Simulation summary

DFT-PBEsol run on HfTi3Si2Ge2 (space group Pm), -1% axial strain in the [100] direction finished: cell volume per atom = 16 A^3/atom
DFT-PBEsol run on sinoite (disilicon dinitride oxide) finished: longest Si bond length in the first coordination shell = 1.734 angstrom
optB88-vdW run on ZrMoP2 (space group Imm2), +1% axial strain in the [001] direction finished: cell volume per atom = 17 A^3/atom
DFT (LDA) run on MnFeNi6 (space group Fm-3m), -2.25% biaxial strain in the (001) plane finished: mean density of states in a window of roughly ±0.2 eV centred on E_F = 0.884 states/eV per atom, spin polarization near the Fermi level = -19.85 %, maximum local spin moment = 3.009 μ_B
DFT-PBE run on Au2P3 (space group C2/m), pressurized to 6 GPa finished: unit cell dimension a = 5.816 angstrom, lattice constant b = 14.42 angstrom, cell parameter along the c axis = 4.624 angstrom, density = 8.839 g cm⁻³, average distance from each atom to its closest neighbor = 2.242 angstrom, shortest center-to-vertex distance in the Au coordination polyhedron = 2.325 angstrom; vs experiment: Au2P3 (C2/m): a = 5.863, b = 14.439, c = 4.674 Å (X-ray diffraction, on the paper's own axes)
rVV10 run on SnZnO2 (space group P4mm) finished: theoretical min. direct gap = 1.826 eV
B3LYP+D3(BJ)-ATM run on SnTi2O6 (space group C2), +1.5% equibiaxial strain in (001), other strain components zero finished: theoretical band gap = 5.5 eV
r2SCAN+D3(BJ) run on silver gallate (AgGaO2) (space group P4/mmm) finished: unit cell dimension a = 3.750 angstrom, cell parameter along the c axis = 3.579 angstrom, density = 6.916 g cm⁻³, average distance from each atom to its closest neighbor = 2.054 angstrom
DFT-PBEsol run on LiDyPd4 (space group F-43m), biaxial ε_∥ = -2.25%, (001) plane finished: magnetic moment = 0.8 μ_B/atom
DFT-r2SCAN run on Hf2V (space group P-6m2) finished: mean density of states in a window of roughly ±0.2 eV centred on E_F = 0.912 states/eV per atom, mean Fermi speed = 2.869 10⁵ m/s
GFN1-xTB (tight binding) run on Pb3CdTe4 (space group R-3m) finished: elastic stiffness coefficient c44 = 45.79 GPa, isotropic Poisson ratio (VRH) = 0.341, longitudinal sound speed in the polycrystalline material = 3.618 km s⁻¹, polycrystalline transverse sound velocity = 1.778 km s⁻¹, Debye temperature Θ_D from the average sound velocity = 191.8 K
vdW-DF-C09 run on CsLiNb2O6 (space group R3m) finished: direction-averaged hole mass m_h (harmonic mean) = 1.824 m_0